formula  symmetry  case  functional  result  lab value
Ruddlesden-Popper Zr₂Ba₃S₇  P4₂/mnm, No. 136  -  vdW-DF2  formation energy per atom -2.1 eV/atom  -
A15 niobium-germanium  -  -  DFT-LDA  cell volume per atom 16 Å^3/atom  volume 17.25 Å³/atom (diffraction)
cerium sesquioxide (Ce₂O₃)  P3̄m1, No. 164  -  rev-vdW-DF2  cell volume per atom 15 Å^3/atom  Ce2O3 (P321): volume 15.80 Å³/atom (diffraction)
orpiment (arsenic(III) sulfide)  -  r2SCAN+rVV10 optimized structure  G₀W₀@r²SCAN, plus r²SCAN's shift by spin-orbit coupling  calculated energy gap 3.0 eV  band gap 2.5 eV (monoclinic)